DFT results

MgSc2O4 [Fd-3m, No. 227]
functional: the learned potential PET-MAD, at its own relaxed structure and not DFT's
MLIP-relaxed volume: 11.94 Å³ per atom
MLFF-predicted E_form after MLFF relaxation: -3.582 eV/atom
energy relative to competing phases from a machine-learning potential at its own optimized geometries: 41 meV atom⁻¹

Mn3Sc4In6Al11O36 [P321]
functional: r2SCAN meta-GGA
stabilisation energy of non-collinear magnetic order with respect to the lowest-energy collinear order: 15.5 meV per magnetic atom
noncollinear stabilization energy with the crystal structure held fixed: 16.7 meV per magnetic atom
energy gain of noncoplanar order over the lowest coplanar or collinear state: 0.0 meV per magnetic atom
stabilization energy of the most stable spin configuration found, collinear or not, relative to the trial's own configuration: 15.5 meV per magnetic atom
∠(Si, Sj) for the closest spins that are neither parallel nor antiparallel: 120 deg
net magnetization per magnetic atom after relaxation of the spin directions: 0.00 μ_B

Gd2FeCrO6 [P2_1/c, No. 14]
functional: r²SCAN+U
remark: the magnetic order is undecided
magnetization M: 1.6 μB/atom

SrW2O7 [P4/mmm, No. 123]
functional: r2SCAN meta-GGA
ΔEf: -2.4 eV/atom

Re3Co [Pm-3n, No. 223], (321) face, spin polarisation off
functional: DFT (PBEsol)
specific surface energy: 3.4 J/m^2

Cu4CrSe5 [P-3m1, No. 164]
functional: r²SCAN+rVV10
remark: the magnetic order is undecided
largest atomic magnetic moment: 2.94 μ_B
magnetic polarization J: 0.17 T
abs(P(EF)): 8 %
ferromagnetic stabilization energy relative to the lowest competing magnetic order: 1 meV per magnetic atom

YCoCdZn3 [R3m, No. 160]
functional: r2SCAN meta-GGA
remark: the magnetic order is undecided
largest atomic magnetic moment: 0.75 μ_B
magnetic polarization J: 0.00 T
abs(P(EF)): 0.00 %
ferromagnetic stabilization energy relative to the lowest competing magnetic order: -0.9 meV per magnetic atom

TiGeNbTe4 [P-1]
functional: r²SCAN+rVV10
volume: 26 Å³ per atom

LiMnCoGe [F-43m]
functional: r2SCAN meta-GGA
theoretical density: 6.76 g/cm^3
energy relative to competing phases: 132 meV atom⁻¹
energy of cohesion: 3.54 eV/atom
D(EF): 0.44 per eV per atom

AuCr2SbO4 [P3, No. 143]
functional: r²SCAN+U+rVV10
theoretical density: 7.36 g/cm^3
energy relative to competing phases: 52 meV atom⁻¹
D(EF): 0.04 per eV per atom

pyrophanite (manganese titanate) [R-3, No. 148]
functional: r²SCAN+U
theoretical density: 4.59 g/cm^3
energy relative to competing phases: -32 meV atom⁻¹
measured: density = 4.54 g/cm³ (pyrophanite, specific gravity of mineral)

copper metaborate [Pbam, No. 55]
functional: r²SCAN+U+rVV10
volume: 10 Å³ per atom
measured: CuB2O4 (I-42d): volume = 8.82 Å³/atom (diffraction)

Ba2V5As5 [I4/m, No. 87]
functional: DFT (PBEsol)
ΔEf: -0.6 eV/atom

ZrSbAs [Pnnm, No. 58]
functional: r²SCAN+rVV10
theoretical density: 7.24 g/cm^3
energy relative to competing phases: 113 meV atom⁻¹
energy of cohesion: 4.73 eV/atom
D(EF): 0.16 per eV per atom

Li6Ni2CuN3 [R-3, No. 148]
functional: DFT (PBEsol)
theoretical density: 3.47 g/cm^3
energy relative to competing phases: 25 meV atom⁻¹
D(EF): 0.11 per eV per atom

erbium cobaltite [Pnma, No. 62], (100) face, spin polarisation off
functional: r²SCAN+rVV10
specific surface energy: 2.2 J/m^2